First-principles data

Sn2SbTe2 (R3m) / HSE06 / theoretical band gap: 0.3 eV
ZnMoO4 (C2/m) / HSE06 / theoretical least direct gap: 5.03 eV / theoretical band gap with spin-orbit coupling: 4.93 eV [observed: ZnMoO4 (P2/c): band gap 3.17 eV (powder, diffuse reflectance); ZnMoO4 (wolframite, P2/c): band gap 3.22 eV]
RbRu2O6 (Fd-3m) / r²SCAN / bulk modulus: 126 GPa
HfV(BO3)2 (R-3), temperature: 300, grain: 50 / Boltzmann equation in the hybrid HSE06 / mean width of the phonons, as a share of their frequency, at 300 K by the Boltzmann equation in HSE06: 1.01 % / share of the lattice thermal conductivity that is tunnelling between modes at 300 K by the Boltzmann equation in HSE06: 1.93 %